{"compound": "ZrTi₃Pt₄Si₄", "space_group": "Pm, monoclinic", "system": "neutral titanium vacancy (site 1 of 3), 24-atom cell, from the pure elements", "method": "PET-OMat-S (machine-learned potential)", "formation energy E_f [eV]": 2.62}
{"compound": "SrCuO₂", "space_group": "Cmcm, orthorhombic", "system": "bromine substituting for oxygen (3-fold site), 1 in 16", "method": "MS1", "density of states N(E) averaged over approximately EF ± 0.4 eV [states/eV per atom]": 0.190}
{"compound": "Al₈Si", "space_group": "I4/mmm, tetragonal", "method": "PET-OMat-S (machine-learned potential)", "formation energy [eV per atom]": 0.04}
{"compound": "brownmillerite Ca₂Al₂O₅", "system": "arsenic substituting for oxygen (site 1 of 3), 10% As", "method": "DD-RSH-CAM", "theoretical E_LUMO − E_HOMO [eV]": 2.822, "total spin moment ms of the cell [Bohr magnetons]": 1, "maximum site-projected spin moment [Bohr magnetons]": 0.523}
{"compound": "Ni₅GaAs", "space_group": "P4/mmm, tetragonal", "system": "cobalt substituting for arsenic, 1 in 4", "method": "PET-OMat-S (machine-learned potential)", "substitution energy [eV]": 2.64}
{"compound": "La₄In₂O", "space_group": "I4/mmm, tetragonal", "system": "(100) slab, 12.2 Å film", "method": "DFT (PBEsol)", "E_vac − EF [eV]": 2.73}
{"compound": "D019 Fe₃Ga", "system": "(101̄0) slab, 4.4 Å film", "method": "HSEsol", "E_vac − EF [eV]": 4.71}
{"compound": "PbO₂", "space_group": "Pnma, orthorhombic", "system": "bromine substituting for oxygen (4-fold site), 1 in 16", "method": "AM05", "density of states N(E) averaged over approximately EF ± 0.4 eV [states/eV per atom]": 0.091}
{"compound": "Ti₂CoNiSi₂", "space_group": "Pmc2₁, orthorhombic", "system": "neutral nickel vacancy, 24-atom cell", "method": "HSE03", "remark": "doubtful: the average over energy may be far from the value at the Fermi level itself, and can even change the other way", "density of states N(E) averaged over approximately EF ± 0.4 eV [states/eV per atom]": 0.539}
{"compound": "Ta₅Rh₄Pt", "space_group": "P4/mmm, tetragonal", "system": "(110) slab, 8.0 Å film", "method": "hybrid DFT (HSE06)", "remark": "doubtful: it includes the strain energy of another functional's geometry", "γ_surf [J/m^2]": 2.90}
{"compound": "SrAg₂Te₂", "space_group": "P3̄m1, trigonal", "system": "(101̄1) slab, 10.6 Å film", "method": "HISS", "remark": "doubtful: it includes the strain energy of another functional's geometry", "γ_surf [J/m^2]": 0.22}
{"compound": "Co2PtPd", "space_group": "P4/mmm", "system": "(110) surface, 9.3 Å film", "method": "DFT (r2SCAN)", "density of states N(E) averaged over approximately EF ± 0.2 eV [states/eV per atom]": 0.853, "near-EF spin polarization [%]": -67.00, "maximum site-projected spin moment [Bohr magnetons]": 2.243}
{"compound": "Hf₂VS₂Se₄", "space_group": "Cm, monoclinic", "method": "vdW-DF2", "net magnetic moment μ [Bohr magnetons per atom]": 0.12}
{"compound": "V₃CrAl₂C₂", "space_group": "P3m1, trigonal", "method": "SevenNet-l3i5 (machine-learned potential)", "Voigt–Reuss–Hill shear modulus [GPa]": 64.35, "polycrystalline Young's modulus (Hill) [GPa]": 171.0, "elastic modulus C11 [GPa]": 250.4, "elastic modulus C12 [GPa]": 127.8, "elastic modulus C13 [GPa]": 119.4, "elastic modulus C33 [GPa]": 264.7}
{"compound": "BaPtPdAl2", "space_group": "Cmme", "method": "MACE-MPA-0 (machine-learned potential)", "Voigt–Reuss–Hill shear modulus [GPa]": 27.51, "polycrystalline Young's modulus (Hill) [GPa]": 73.13, "elastic modulus C11 [GPa]": 112.9, "elastic modulus C12 [GPa]": 41.36, "elastic modulus C13 [GPa]": 60.41, "elastic modulus C33 [GPa]": 92.23}
{"compound": "Pt₂Zn₃Ge₂", "space_group": "P6₃/mmc, hexagonal", "system": "aluminum substituting for zinc (9-fold site), 1 in 18", "method": "HSEsol", "density of states N(E) averaged over approximately EF ± 0.4 eV [states/eV per atom]": 0.226}
{"compound": "LiI", "space_group": "Fm-3m", "method": "DFT (r2SCAN)", "V/N [Å³ per atom]": 26.9, "measured": "volume = 27.00 Å³/atom (diffraction)"}
{"compound": "Ca₂Pd₃Sb", "space_group": "P6₃/mmc, hexagonal", "method": "DFT (r2SCAN)", "cell parameter a [Å]": 5.640, "unit cell dimension c [Å]": 8.747, "theoretical density [g cm⁻³]": 7.184, "average nearest-neighbour interatomic distance [Å]": 2.884, "shortest interatomic distance [Å]": 2.742}
{"compound": "KNaTc₂Cl₁₂", "space_group": "R3̄m, rhombohedral", "method": "PET-MAD-S 1.6 (machine-learned potential)", "V/N [Å³ per atom]": 25.8}
{"compound": "BaMn2Bi2", "space_group": "I4/mmm", "system": "(100) surface, 6.8 Å film", "method": "DFT (PBEsol)", "remark": "not the ground state", "E_vac − EF [eV]": 3.28}
{"compound": "Na₂Li₂CaBi₂", "space_group": "R3̄m, rhombohedral", "system": "silicon substituting for bismuth, 1 in 8", "method": "r²SCAN+SOC", "substitution energy [eV]": 1.94}
{"compound": "Pt₆PdAl", "space_group": "P4/mmm, tetragonal", "system": "nickel substituting for palladium, 1 in 4", "method": "DFT (LDA)", "density of states N(E) averaged over approximately EF ± 0.4 eV [states/eV per atom]": 1.001}
{"compound": "IrCo5Ni", "space_group": "I4mm", "method": "r²SCAN-L", "net magnetic moment μ [Bohr magnetons per atom]": 1.32}
{"compound": "Co₂N", "space_group": "Pnnm, orthorhombic", "system": "(100) slab, 6.3 Å film", "method": "hybrid DFT (HSE06)", "E_vac − EF [eV]": 4.61}